1. Mg₄ZnGa (P4/mmm), -1.5% uniaxial strain along [100]: SCAN+rVV10 calculated band-gap energy 0.00 eV
2. Cu₃AsS₄ (I-42m): hybrid DFT (HSE06) calculated band-gap energy 0.79 eV [measured: band gap 1.2 eV]
3. NbPtSe₂Te₂ (P-3m1): rVV10 C33 37.29 GPa, C44 19.20 GPa, polycrystalline Poisson's ratio ν (Hill average) 0.256
4. Fe4CoPdNi2 (I4/mmm): TASK magnetic moment 1.93 μ_B/atom
5. VPt₃Se₆Te₂ (P3m1), +2% uniaxial strain along [11-20]: DFT (LDA) calculated band-gap energy 0.00 eV
6. CdAl₂B₆ (P6/mmm): SG4 ΔEf 0.17 eV per atom
7. Sr₂Mg₂ZnAu₃In₄ (Cm): DFT (PBEsol) ΔEf -0.46 eV per atom
8. La2RhIn8 (P4/mmm): WC DOS within ~0.4 eV of EF 0.439 states/eV per atom
9. Cu₃SbS₄ (P-43m), -3% biaxial strain in the (110) plane: DFT (PBEsol) DOS within ~0.2 eV of EF 0.525 states/eV per atom, energy relative to the unstrained structure 6.652 meV per atom, mean in-plane stress σ∥ (positive = tensile) -1.867 GPa
10. chalcopyrite ZnGeAs₂: r2SCANh calculated direct band gap 1.079 eV [measured: band gap 1.15 eV (chalcopyrite, at Γ)]
11. Mg₄Zn₃CdS₈ (C2): PET-MAD-S 1.6 (machine-learned potential) bulk elastic modulus 65 GPa
12. ScPb2TaO6 (P4/mbm), -2% uniaxial strain along [100]: hybrid DFT (HSE06) calculated band-gap energy 2.88 eV
13. wurtz-stannite Cu₂FeSiS₄, spins up-down-up-down: TM maximum atom-resolved spin moment 3.115 μB, energy difference E − E(ferromagnetic start) -8.907 meV per Fe atom [measured: Cu2FeSiS4 (Pmn21): ordered moment 2.9 μB (for Fe, 2 K, neutron powder diffraction)]
14. Gd₃AlO (P-4m2), at 3 GPa: hybrid DFT (HSE06) DOS within ~0.4 eV of EF 0.417 states/eV per atom, maximum atom-resolved spin moment 7.099 μB
15. PbHg₂ZnSe₄ (R3m): PBEsol0 calculated band-gap energy 1.42 eV
16. TiCu₃ (Fm-3m): PET-OMAD-S (machine-learned potential) Voigt–Reuss–Hill shear modulus 40.61 GPa, polycrystalline Young's modulus (Hill) 111.6 GPa, C11 158.7 GPa, C12 142.3 GPa, C44 99.49 GPa, polycrystalline Poisson's ratio ν (Hill average) 0.374
17. Rb3RhH6 (Fm-3m): DFT (PBEsol) bulk elastic modulus 25 GPa
18. Pb₄CdS₃Se₂ (I4/mmm), +1.2% uniaxial strain along [001]: GW (G0W0 from r2SCAN) calculated direct band gap 1.091 eV
19. KAuSe₂ (P4/mbm): DD-r2SCANH calculated direct band gap 2.019 eV
20. La₂Co (R-3m): DFT (PBEsol) density 6.760 g/cc, average nearest-neighbor distance 2.736 angstrom, cell length a 4.052 angstrom, average distance from the Co site to its 6 nearest neighbors 2.736 angstrom
21. Y₂CrAlO₆ (P4/mmm): CHGNet 0.3.0 (machine-learned potential) (remark: not the ground state) Voigt–Reuss–Hill shear modulus 95.75 GPa, polycrystalline Young's modulus (Hill) 249.5 GPa, C11 333.4 GPa, C12 168.4 GPa, C13 135.4 GPa, C33 352.8 GPa
22. HfZr2Co9 (R-3m): DFT (PBEsol) DOS within ~0.4 eV of EF 1.496 states/eV per atom
23. BeHg₃S₄ (P-43m): TPSSh calculated direct band gap 1.268 eV
24. V₃Mn₄Si (R-3m): DFT (r2SCAN) (remark: doubtful) ΔEf -0.30 eV per atom